First-principles data

crystal  symmetry  system  functional  result  lab value
orthorhombic CdHg3STe3  Pmm2  -  r²SCAN+D4  V/N 32.5 Å³/atom  -
orthorhombic GeAsSe  Pnna  -  HSE06@PBE  calculated direct gap E_g,dir 2.013 eV  -
rhombohedral GeSb2STe3  R3m  atomically thin sheet, 1 layer  r²SCAN+rVV10  calculated direct gap E_g,dir 0.490 eV  -
MoSe2  -  neutral Mo-on-Se antisite in a sheet, under -1% of biaxial strain in its plane, 36-atom cell  vdW-DF2  net μ_spin per cell 2 μB; highest spin moment of any atom 1.605 μB  -
rhombohedral GaAlAsSb  R3m  -  PBEsol  hole effective mass (harmonic mean over directions) 0.109 m_0; isotropic shear modulus μ (Hill approximation) 34.84 GPa; VRH-averaged elastic modulus E 87.80 GPa; second-order elastic constant C11 114.5 GPa; second-order elastic constant C12 37.84 GPa  -
Li2GeO3  Cmc21  Al substituting for Ge, 1 in 6  PBE+D3(BJ)  calculated widest gap in the density of states around E_F 3.615 eV; calculated energy gap between occupied and unoccupied states 0.251 eV  undoped Li2GeO3 (Cmc21): optical gap = 6.0 eV
(11-20)-oriented rhombohedral GaAlNAs surface  R3m  7.0 Å film  PBE  calculated direct gap E_g,dir 0.873 eV  -
rhombohedral Mo2As2O  R-3m  -  r²SCAN  calculated E_gap 0.00 eV  -